First-principles data

1. YGaAl4N6 (Cm), ε_biax = -0.5% in the (001) plane: PBE0@PBE theoretical Eg (direct) 4.864 eV
2. Al4PAs3 (Pm), on the lattice of Ga4PAs3: RPBE theoretical Eg (direct) 1.775 eV
3. monoclinic HfO2, [001], [010] shear strain component = +5.4%: DFT (PBEsol) theoretical Eg (direct) 4.155 eV [expt.: unstrained HfO2 (monoclinic, P21/c): smallest direct gap = 5.61 eV (powder, 300 K, diffuse reflectance)]
4. CuGaI4 (I-4), ε_biax = +1.5% in the (001) plane: DFT (PBE) theoretical Eg (direct) 1.552 eV
5. Na2ZnBr4 (Pnma), ε_biax = -0.75% in the (001) plane: HSE06@PBE theoretical Eg (direct) 5.014 eV
6. Ga2S2Te (I41md): revTPSS theoretical Eg (direct) 2.330 eV
7. Li2GeMoO6 (R-3), pressure: 2 GPa: optB88-vdW theoretical Eg (direct) 2.629 eV
8. RbAuSe (Cmcm), +1.5% biaxial strain in the (001) plane: GW (G0W0@PBE) theoretical Eg (direct) 3.151 eV
9. SrCa3Zn2P4 (Amm2): r2SCAN meta-GGA theoretical Eg (direct) 0.704 eV
10. Ga2InN3 (P-3m1): mBJ theoretical Eg (direct) 2.162 eV
11. GaTe, two-dimensional structure: r²SCAN+rVV10 theoretical Eg (direct) 2.224 eV
12. CHfSiO6 (P1), ε_biax = +3% in the (100) plane: HSE06@PBE theoretical Eg (direct) 6.689 eV